Calculated properties

| crystal | space group | case | theory | remark | result | measured |
|---|---|---|---|---|---|---|
| CsGdMnSe<sub>3</sub> | Cmcm | Cl substituting for Se (ClSe) (next to 2 Mn), site fraction 1/18 | PBEsol | not the ground state | a-axis lattice constant 4.162 Å; lattice constant b 15.74 Å; length of lattice vector c 10.96 Å; average distance from the dopant site to its 2 nearest neighbors 2.609 Å; volumetric strain based on volume per atom -0.790 % | - |
| Mg2VO4 | Fd-3m | Zr substituting for V, 1 in 4 | PBEsol | - | a-axis lattice constant 8.406 Å; average distance from the dopant site to its 4 nearest neighbors 1.969 Å; volumetric strain based on volume per atom 2.862 % | - |
| La<sub>2</sub>Pd<sub>6</sub>B | R-3m | - | r2SCAN | - | a-axis lattice constant 5.898 Å; length of lattice vector c 15.66 Å | - |
| Ga5Al3Sb8 | Amm2 | - | r2SCAN | - | a-axis lattice constant 4.354 Å; lattice constant b 17.39 Å; length of lattice vector c 12.29 Å | - |
| Mg<sub>2</sub>Fe<sub>3</sub>P | R-3m | - | r2SCAN | not the ground state | a-axis lattice constant 4.961 Å; length of lattice vector c 11.37 Å | - |
| ordered Hf<sub>2</sub>BiSb<sub>0.5</sub>P<sub>0.5</sub> | P-3m1 | - | r2SCAN | - | a-axis lattice constant 3.959 Å; length of lattice vector c 13.57 Å | - |
| La2Pt3AgGe4 | C222 | Zn substituting for Ge (site 3 of 3), 1 in 12 | r2SCAN | - | a-axis lattice constant 6.264 Å; lattice constant b 6.277 Å; length of lattice vector c 10.08 Å; average distance from the dopant site to its 5 nearest neighbors 2.599 Å; volumetric strain based on volume per atom 0.087 % | - |
| BaCuPS<sub>4</sub> | I-4 | Co substituting for Cu (CoCu), site fraction 1/4 | r2SCAN | - | a-axis lattice constant 6.816 Å; length of lattice vector c 7.852 Å; volumetric strain based on volume per atom -0.821 % | - |
| FeIr2Ga4 | C2/m | - | PBEsol | - | a-axis lattice constant 7.292 Å; lattice constant b 4.199 Å; length of lattice vector c 7.105 Å; volumetric mass density 11.69 g/cm³; average nearest-neighbor distance 2.513 Å; average distance between Fe and its 14 nearest neighbours 2.734 Å | - |
| 1T-phase tungsten diselenide | - | - | r2SCAN+rVV10 | - | a-axis lattice constant 3.315 Å; length of lattice vector c 6.568 Å; volumetric mass density 9.078 g/cm³; average nearest-neighbor distance 2.545 Å; average distance between W and its 6 nearest neighbours 2.545 Å | WSe2 (2H, P63/mmc): density = 9.4 g/cm³ |
| GdAgSi | P-62m | - | PBEsol | - | a-axis lattice constant 6.981 Å; length of lattice vector c 4.192 Å; volumetric mass density 8.256 g/cm³; average nearest-neighbor distance 2.763 Å; average distance between Si and its 9 nearest neighbours 2.840 Å | - |
| Cs<sub>6</sub>Li<sub>6</sub>Fe<sub>6</sub>AsS<sub>11</sub> | P1 | - | r2SCAN | - | a-axis lattice constant 8.148 Å; lattice constant b 9.630 Å; length of lattice vector c 9.665 Å | - |
| In<sub>3</sub>Ga<sub>21</sub>Te<sub>11</sub>BrS<sub>12</sub> | P31m | - | rVV10 | - | a-axis lattice constant 6.836 Å; length of lattice vector c 32.66 Å | - |
| HfZr3O8 | I-42m | - | r2SCAN | - | a-axis lattice constant 5.081 Å; length of lattice vector c 10.43 Å | - |
| ordered Sc<sub>0.5</sub>Ga<sub>0.25</sub>Al<sub>0.25</sub>N | P2/m | Pb substituting for Al (PbAl), site fraction 1/4 | r2SCAN | - | a-axis lattice constant 5.340 Å; lattice constant b 3.106 Å; length of lattice vector c 5.395 Å; average distance from the dopant site to its 6 nearest neighbors 2.255 Å; volumetric strain based on volume per atom 3.969 % | - |
| Pd<sub>13</sub>In<sub>3</sub> | Amm2 | - | r2SCAN | - | a-axis lattice constant 8.145 Å; lattice constant b 7.598 Å; length of lattice vector c 8.144 Å | - |
| Ac<sub>3</sub>O<sub>4</sub>I | P4/mmm | Te substituting for I (TeI), site fraction 1/4 | r2SCAN | - | a-axis lattice constant 4.261 Å; length of lattice vector c 10.17 Å; average distance from the dopant site to its 20 nearest neighbors 4.062 Å; volumetric strain based on volume per atom -0.583 % | - |
| ZrNbMoIr | F-43m | Sn substituting for Nb (SnNb), Sn doping level: 12.5% | r2SCAN | - | a-axis lattice constant 6.495 Å; average distance from the dopant site to its 8 nearest neighbors 2.859 Å; volumetric strain based on volume per atom 0.438 % | - |
| FeCoSi | Pnma | Ir substituting for Co (IrCo), Ir doping level: 25% | PBEsol | - | a-axis lattice constant 4.878 Å; lattice constant b 3.737 Å; length of lattice vector c 7.166 Å; average distance from the dopant site to its 13 nearest neighbors 2.580 Å; volumetric strain based on volume per atom 3.907 % | - |
| TiNi<sub>2</sub>Al<sub>3</sub> | P4/mmm | - | PBEsol | - | a-axis lattice constant 2.843 Å; length of lattice vector c 9.687 Å | - |
| ordered Ta<sub>1.5</sub>Nb<sub>0.5</sub>CN | P3m1 | - | r2SCAN | - | a-axis lattice constant 3.260 Å; length of lattice vector c 11.77 Å | - |
| W3MoS3Se5 | P3m1 | - | r2SCAN+D3(BJ) | - | a-axis lattice constant 3.248 Å; length of lattice vector c 25.62 Å | - |
| TiMo<sub>5</sub>IrAg | Pmm2 | Cd substituting for Ag (CdAg), site fraction 1/4 | r2SCAN | - | a-axis lattice constant 5.006 Å; lattice constant b 5.027 Å; length of lattice vector c 4.983 Å; average distance from the dopant site to its 12 nearest neighbors 2.827 Å; volumetric strain based on volume per atom 0.370 % | - |
| Be2Zn3SSe4 | I-4m2 | Te substituting for S, 1 in 5 | HSE06 | - | a-axis lattice constant 3.835 Å; length of lattice vector c 27.61 Å; average distance from the dopant site to its 4 nearest neighbors 2.444 Å; volumetric strain based on volume per atom 1.701 % | - |
| Ru<sub>5</sub>Pt<sub>7</sub> | Cm | - | r2SCAN | - | a-axis lattice constant 11.67 Å; lattice constant b 3.846 Å; length of lattice vector c 8.687 Å | - |
| CoGa<sub>5</sub> | I4/mcm | - | r2SCAN | - | a-axis lattice constant 6.360 Å; length of lattice vector c 9.234 Å | - |
| Na<sub>6</sub>OTe<sub>2</sub> | P-3m1 | - | r2SCAN | - | a-axis lattice constant 6.814 Å; length of lattice vector c 5.199 Å | - |
| Y<sub>5</sub>Ir<sub>2</sub> | P-1 | - | r2SCAN | - | a-axis lattice constant 6.545 Å; lattice constant b 7.209 Å; length of lattice vector c 8.540 Å | - |
| ErFe₂Si₂ | #139 | - | PBEsol | - | a-axis lattice constant 3.888 Å; length of lattice vector c 9.488 Å; volumetric mass density 7.758 g/cm³; average nearest-neighbor distance 2.400 Å; min. internuclear distance 2.245 Å | a = 3.882, c = 9.876 Å (293 K, powder diffraction) |
| BaSnNb<sub>2</sub>O<sub>8</sub> | P-1 | - | HSE06 | - | a-axis lattice constant 9.193 Å; lattice constant b 5.975 Å; length of lattice vector c 7.726 Å | - |
| TlCr<sub>5</sub>Se<sub>8</sub> | P-1 | Ti substituting for Cr (TiCr) (site 1 of 3), site fraction 1/10 | r2SCAN | - | a-axis lattice constant 3.668 Å; lattice constant b 9.142 Å; length of lattice vector c 9.679 Å; average distance from the dopant site to its 6 nearest neighbors 2.572 Å; volumetric strain based on volume per atom 1.276 % | - |
| NbVRu<sub>2</sub> | P4/mmm | - | r2SCAN | - | a-axis lattice constant 2.929 Å; length of lattice vector c 6.800 Å; volumetric mass density 9.851 g/cm³; average nearest-neighbor distance 2.610 Å; min. internuclear distance 2.533 Å | - |